First-principles data

rock-salt zirconium(III) nitride by r²SCAN -> modulus of rigidity (G) 157 GPa, E 392 GPa; vs measured: shear modulus = 157 GPa (cubic rocksalt), Young's modulus = 510 GPa (fcc)
Ag(S8)2(AsF6) [C2/c] by r²SCAN+rVV10 -> mean atomic volume 20.8 Å³/atom; vs measured: volume = 21.79 Å³/atom (diffraction)
AgHfSbSe<sub>4</sub> [P4<sub>1</sub>22, no. 91] by HSE -> magnetic moment 0.00 μ_B/atom
RuOsSi2 [P21] by r²SCAN -> crystallographic density D<sub>x</sub> 10.90 g cm⁻³, energy relative to competing phases -4 meV per atom, cohesive energy of the solid 6.46 eV atom⁻¹
Cu<sub>3</sub>Hg<sub>2</sub>Be<sub>2</sub>In<sub>2</sub>AlTe<sub>10</sub> [C2, no. 5] by HSE -> magnetic moment 0.00 μ_B/atom
KMoO<sub>3</sub>F [P2<sub>1</sub>/m, no. 11] by r²SCAN -> mean atomic volume 15.9 Å³/atom
Ba<sub>5</sub>SrMg<sub>2</sub>Si<sub>4</sub>O<sub>16</sub> [P2, no. 3] by NEVPT2 -> Ni²⁺ ³T_2 absorption band energy 0.90 eV, Ni²⁺ ³A_2 → ³T_1(F) transition energy 1.54 eV, Ni²⁺ ³A_2 → ³T_1(P) transition energy 3.19 eV
Y<sub>4</sub>SiTe<sub>4</sub> [I4/m, no. 87] by r²SCAN (remark: the magnetic order is undecided) -> maximum local moment m<sub>max</sub> 0.12 μ_B, net magnetization 0.01 T, magnitude of the spin polarization at the Fermi level 45 %
YSc<sub>4</sub>SbAs<sub>4</sub> [I4/m, no. 87] by r²SCAN -> mean atomic volume 22.4 Å³/atom
Li<sub>6</sub>TlSn<sub>8</sub>Br<sub>24</sub> [P-1, no. 2], (100) facet by r²SCAN -> surface energy 0.08 J m-2
Sr<sub>7</sub>Pb<sub>2</sub>V<sub>2</sub>N<sub>6</sub> [C2/m, no. 12] by r²SCAN+rVV10 -> mean atomic volume 21.9 Å³/atom
Ti<sub>4</sub>TaW<sub>5</sub>N<sub>10</sub> [Cm, no. 8], (001) facet by r²SCAN -> surface energy 2.70 J m-2
Be<sub>2</sub>TeSe [Cmmm, no. 65], arsenic atom occupying a selenium lattice site by r²SCAN+rVV10, against HSE06's band edges -> min(E<sub>T</sub> − E<sub>V</sub>, E<sub>C</sub> − E<sub>T</sub>) for the deepest defect level 0.75 eV, E<sub>A</sub> − E<sub>V</sub> 0.75 eV, classical barrier for nonradiative carrier capture 4.01 eV, acceptor-related emission peak energy 2.07 eV
CuGe<sub>6</sub>Te<sub>7</sub> [R3, no. 146] by r²SCAN+rVV10 -> magnetic moment 0.00 μ_B/atom
SmTc<sub>2</sub>Si<sub>2</sub> [I4/mmm, no. 139], non-spin-polarized by r²SCAN -> crystallographic density D<sub>x</sub> 7.65 g cm⁻³, D(E<sub>F</sub>) 0.894 per eV per atom
Rh<sub>2</sub>GaAl [P4/mmm, no. 123] by r²SCAN -> magnetic moment 0.00 μ_B/atom
Cu<sub>2</sub>InO<sub>4</sub> [I4<sub>1</sub>/a, no. 88], (112) facet by r²SCAN+U+rVV10 (remark: may be polar) -> surface energy 1.69 J m-2
LaPd<sub>3</sub>S<sub>4</sub> [Pm-3n, no. 223] by DFT-LDA -> formation energy from the elements -1.07 eV atom⁻¹
Pb<sub>2</sub>Lu<sub>17</sub>Ta<sub>5</sub>O<sub>42</sub> [C2, no. 5] by HSEsol -> mean atomic volume 12.6 Å³/atom
Na<sub>2</sub>MgCl<sub>4</sub> [Imma, no. 74] by r²SCAN+rVV10 -> magnetic moment 0.00 μ_B/atom
MgAuIn [F-43m, no. 216], (110) facet by GGA-PBEsol -> workfunction 4.08 eV
half-Heusler FeTiTe by r²SCAN+rVV10 -> bulk modulus B<sub>0</sub> 162 GPa
Ra2Ba2O(O2)3 [P4/nmm] by HSE -> calculated minimum direct energy gap 3.11 eV, calculated E<sub>g</sub> (with SOC) 3.04 eV, crystallographic density D<sub>x</sub> 6.85 g cm⁻³, energy relative to competing phases 20 meV per atom
Rb5Ti4O6F9 [P63/mmc] by HSE -> calculated minimum direct energy gap 4.55 eV, calculated E<sub>g</sub> (with SOC) 4.54 eV, crystallographic density D<sub>x</sub> 4.19 g cm⁻³, energy relative to competing phases 22 meV per atom